First-principles data

La4Se3SCl4 (Pm, monoclinic) ((001) biaxial strain, ε = +2.4%) was studied in DFT-r2SCAN, where its a-axis lattice constant equals 7.783 Å, its lattice constant b equals 4.453 Å, its unit cell dimension c equals 8.955 Å, its theoretical density equals 5.172 g/cm³, its avg. NN distance rNN equals 2.961 Å and its shortest Cl–neighbor distance in the first coordination shell equals 2.887 Å. Ga3In2P2As3 (Imm2, orthorhombic) ((001) biaxial strain, ε = +2%) was studied in DFT-HSE06, where its a-axis lattice constant equals 4.139 Å, its lattice constant b equals 4.159 Å, its unit cell dimension c equals 28.45 Å, its theoretical density equals 4.920 g/cm³, its avg. NN distance rNN equals 2.480 Å and its shortest Ga–neighbor distance in the first coordination shell equals 2.432 Å. GaInSTe (Pm, monoclinic) was studied in DFT-PBEsol, where its a-axis lattice constant equals 4.803 Å, its lattice constant b equals 4.053 Å, its unit cell dimension c equals 10.60 Å, its theoretical density equals 5.540 g/cm³, its avg. NN distance rNN equals 2.534 Å and its conventional unit-cell parameter β equals 91.53 degrees. Within DFT-r2SCAN, CsClF6 (R-3m, rhombohedral) (uniaxial [11-20] strain of +1%) (remark: doubtful: two programs disagree under PBEsol) is found to have an a-axis lattice constant of 5.723 Å and a unit cell dimension c of 15.10 Å. SnHfZn2O6 (R3, rhombohedral) was studied in DFT-HSE06, where its a-axis lattice constant equals 5.313 Å, its unit cell dimension c equals 14.14 Å, its theoretical density equals 7.550 g/cm³ and its avg. NN distance rNN equals 2.034 Å. Within DFT-r2SCAN, Ag2Ca3Ba (P4mm, tetragonal) is found to have an a-axis lattice constant of 3.831 Å, a unit cell dimension c of 13.73 Å, a theoretical density of 3.901 g/cm³, an avg. NN distance rNN of 3.244 Å and an average distance between Ag and its 8 nearest neighbours of 3.275 Å. AgBC4N4 (P-43m) was studied in DFT-r2SCAN, where its a-axis lattice constant equals 5.743 Å, its theoretical density equals 1.952 g/cm³, its avg. NN distance rNN equals 1.303 Å, its shortest N–neighbor distance in the first coordination shell equals 1.150 Å and its longest N–neighbour distance in the first coordination sphere equals 1.150 Å. Measurements on AgBC4N4 (P-43m) find a = 5.732 Å (single crystal, single-crystal X-ray diffraction) and a density of 1.964 g/cm³ (cubic, X-ray density). MoNbSi4 (C2/m, monoclinic) was studied in DFT-r2SCAN, where its a-axis lattice constant equals 8.629 Å, its lattice constant b equals 3.229 Å, its unit cell dimension c equals 6.498 Å, its theoretical density equals 5.959 g/cm³, its avg. NN distance rNN equals 2.631 Å and its conventional unit-cell parameter β equals 112.0 degrees. 2H-SnS2 (P-3m1) (-1.5% biaxial strain in the (0001) plane) was studied in r2SCAN+D3(BJ), where its a-axis lattice constant equals 3.603 Å, its unit cell dimension c equals 6.010 Å, its theoretical density equals 4.492 g/cm³, its avg. NN distance rNN equals 2.554 Å, its shortest Sn–neighbor distance in the first coordination shell equals 2.554 Å and its longest Sn–neighbour distance in the first coordination sphere equals 2.554 Å. Measurements on unstrained SnS2 (C6 (CdI2 type), P-3m1) find a = 3.66 Å. Measurements on unstrained SnS2 (hexagonal, P-3m1) find a density of 4.5 g/cm³. Within DFT-r2SCAN, IrCuAl2 (Cmme) is found to have an a-axis lattice constant of 5.072 Å, a lattice constant b of 8.055 Å, a unit cell dimension c of 5.203 Å, a theoretical density of 9.677 g/cm³ and an avg. NN distance rNN of 2.543 Å. Experimentally, IrCuAl2 (Cmme) has a = 5.065 Å (X-ray powder diffraction, on the paper's own axes). LaCa2N2 (C2/m, monoclinic) was studied in DFT-r2SCAN, where its a-axis lattice constant equals 6.368 Å, its lattice constant b equals 3.672 Å, its unit cell dimension c equals 9.769 Å, its theoretical density equals 3.680 g/cm³, its avg. NN distance rNN equals 2.487 Å and its average distance between La and its 6 nearest neighbours equals 2.626 Å. W3Se2Te4 (P-6m2, hexagonal) was studied in r2SCAN+rVV10, where its a-axis lattice constant equals 3.451 Å, its unit cell dimension c equals 21.54 Å, its theoretical density equals 9.116 g/cm³, its avg. NN distance rNN equals 2.660 Å, its shortest Te–neighbor distance in the first coordination shell equals 2.708 Å and its longest Te–neighbour distance in the first coordination sphere equals 2.708 Å. Be2Zn2S3Te (Amm2) (at 4 GPa) was studied in DFT-r2SCAN, where its a-axis lattice constant equals 3.708 Å, its lattice constant b equals 7.350 Å, its unit cell dimension c equals 10.60 Å, its theoretical density equals 4.282 g/cm³, its avg. NN distance rNN equals 2.197 Å and its average nearest-neighbor distance at the 4-coordinate Be site equals 2.199 Å. Cu2ZrGe2 (Fmmm, orthorhombic) was studied in DFT-r2SCAN, where its a-axis lattice constant equals 5.393 Å, its lattice constant b equals 5.396 Å, its unit cell dimension c equals 10.59 Å, its theoretical density equals 7.837 g/cm³, its avg. NN distance rNN equals 2.506 Å and its average distance between Ge and its 5 nearest neighbours equals 2.395 Å. Within DFT-r2SCAN, ZrHf3N4 (P4/mmm, tetragonal) is found to have an a-axis lattice constant of 3.208 Å, a unit cell dimension c of 9.096 Å, a theoretical density of 12.11 g/cm³ and an avg. NN distance rNN of 2.257 Å. 4H-SiC (at 10 GPa) was studied in DFT-r2SCAN, where its a-axis lattice constant equals 3.036 Å, its unit cell dimension c equals 9.937 Å, its theoretical density equals 3.358 g/cm³, its avg. NN distance rNN equals 1.859 Å, its shortest C–neighbor distance in the first coordination shell equals 1.857 Å and its longest C–neighbour distance in the first coordination sphere equals 1.868 Å. As measured, SiC (4-layer polytype, P63mc) at ambient pressure has a density of 3.21 g/cm³ (ceramic, sintered, mixed 4H/6H, powder with 0.6 wt% O). As measured, SiC (4H, P63mc) at ambient pressure has a = 3.1 Å. Within DFT-r2SCAN, Mg2SiGeSb4 (I-4, tetragonal) is found to have an a-axis lattice constant of 6.408 Å, a unit cell dimension c of 12.01 Å, a theoretical density of 4.286 g/cm³ and an avg. NN distance rNN of 2.655 Å. TiVNi2Si4 (P4/mmm) was studied in DFT-PBEsol, where its a-axis lattice constant equals 3.788 Å, its unit cell dimension c equals 6.728 Å, its theoretical density equals 5.650 g/cm³ and its avg. NN distance rNN equals 2.513 Å. Within DFT-r2SCAN, ZnGaInO4 (R3m, rhombohedral) (uniaxial [1-100] strain of -0.75%) is found to have an a-axis lattice constant of 3.295 Å, a unit cell dimension c of 25.82 Å, a theoretical density of 6.410 g/cm³, an avg. NN distance rNN of 1.979 Å, a shortest O–neighbor distance in the first coordination shell of 1.905 Å and a longest O–neighbour distance in the first coordination sphere of 2.193 Å. In the lab, ZnGaInO4 (amorphous) shows a density of 5.9 g/cm³ (film, X-ray reflectivity). Within DFT-r2SCAN, Ca3SrGe4 (Cm, monoclinic) (uniaxial [100] strain of -1%) is found to have an a-axis lattice constant of 9.150 Å, a lattice constant b of 8.123 Å, a unit cell dimension c of 5.960 Å, a theoretical density of 4.047 g/cm³, an avg. NN distance rNN of 2.858 Å and a shortest Ge–neighbor distance in the first coordination shell of 2.584 Å. Within DFT-r2SCAN, Al2Ga3P4As (R3m, rhombohedral) is found to have an a-axis lattice constant of 3.892 Å, a unit cell dimension c of 47.66 Å, a theoretical density of 3.681 g/cm³ and an avg. NN distance rNN of 2.372 Å. AlBAsSb (Pmm2, orthorhombic) was studied in DFT-r2SCAN, where its a-axis lattice constant equals 3.808 Å, its lattice constant b equals 3.855 Å, its unit cell dimension c equals 5.665 Å, its theoretical density equals 4.681 g/cm³, its avg. NN distance rNN equals 2.298 Å and its shortest B–neighbor distance in the first coordination shell equals 2.224 Å. Within DFT-r2SCAN, Ga5In2N4As3 (Cm, monoclinic) is found to have an a-axis lattice constant of 15.71 Å, a lattice constant b of 3.603 Å, a unit cell dimension c of 8.885 Å, a theoretical density of 6.096 g/cm³, an avg. NN distance rNN of 2.096 Å and a conventional unit-cell parameter β of 111.4 degrees. Within DFT-HSE06, Y2Se3 (C2/m, monoclinic) ((001) biaxial strain, ε = -3%) is found to have an a-axis lattice constant of 6.883 Å, a lattice constant b of 11.90 Å, a unit cell dimension c of 7.153 Å, a theoretical density of 4.959 g/cm³, an avg. NN distance rNN of 2.825 Å and a shortest Y–neighbor distance in the first coordination shell of 2.821 Å. When unstrained Y2Se3 (Fddd) is measured, the density is 5.13 g/cm³. Within DFT-r2SCAN, L10 IrV is found to have an a-axis lattice constant of 2.740 Å, a unit cell dimension c of 3.636 Å, a theoretical density of 14.79 g/cm³ and an avg. NN distance rNN of 2.657 Å. As measured, it has a = 2.74, c = 3.68 Å (tetragonally distorted CsCl type). Within DFT-PBEsol, CaO2 (Cmcm, orthorhombic) is found to have an a-axis lattice constant of 4.498 Å, a lattice constant b of 8.153 Å, a unit cell dimension c of 4.547 Å, a theoretical density of 2.871 g/cm³ and an avg. NN distance rNN of 1.784 Å. Experiment gives CaO2 (I4/mmm) a density of 3.23 g/cm³. Within DFT-PBEsol, Pd3Co (P4/mmm, tetragonal) ((001) biaxial strain, ε = -1%) is found to have an a-axis lattice constant of 2.670 Å, a unit cell dimension c of 7.610 Å, a theoretical density of 11.58 g/cm³, an avg. NN distance rNN of 2.603 Å, a shortest Co–neighbor distance in the first coordination shell of 2.581 Å and a longest Co–neighbour distance in the first coordination sphere of 2.670 Å. PbIr (P63/mmc, hexagonal) was studied in DFT-r2SCAN, where its a-axis lattice constant equals 4.141 Å, its unit cell dimension c equals 5.662 Å, its theoretical density equals 15.78 g/cm³, its avg. NN distance rNN equals 2.778 Å and its average distance between Pb and its 6 nearest neighbours equals 2.778 Å. Experimentally, PbIr (P63/mmc) has a = 3.993, c = 5.566 Å (NiAs type, 298 K). Within DFT-r2SCAN, ZnCdGeSe4 (I-4, tetragonal) is found to have an a-axis lattice constant of 5.533 Å, a unit cell dimension c of 11.75 Å, a theoretical density of 5.229 g/cm³, an avg. NN distance rNN of 2.435 Å, a shortest Se–neighbor distance in the first coordination shell of 2.382 Å and a longest Se–neighbour distance in the first coordination sphere of 2.643 Å. ScBaTe3 (C2/m, monoclinic) was studied in DFT-PBEsol, where its a-axis lattice constant equals 14.54 Å, its lattice constant b equals 6.001 Å, its unit cell dimension c equals 8.378 Å, its theoretical density equals 5.332 g/cm³, its avg. NN distance rNN equals 2.910 Å and its conventional unit-cell parameter β equals 105.7 degrees. Within r2SCAN+D3(BJ), ThNI (P4/nmm) is found to have an a-axis lattice constant of 4.108 Å, a unit cell dimension c of 9.316 Å, a theoretical density of 7.879 g/cm³ and an avg. NN distance rNN of 2.737 Å. Experiment gives it a = 4.107, c = 9.242 Å (PbFCl type). Within r2SCAN+D3(BJ), WSTe (R3m, rhombohedral) is found to have an a-axis lattice constant of 3.345 Å, a unit cell dimension c of 40.06 Å, a theoretical density of 8.815 g/cm³, an avg. NN distance rNN of 2.521 Å, a shortest Te–neighbor distance in the first coordination shell of 2.704 Å and a longest Te–neighbour distance in the first coordination sphere of 2.706 Å.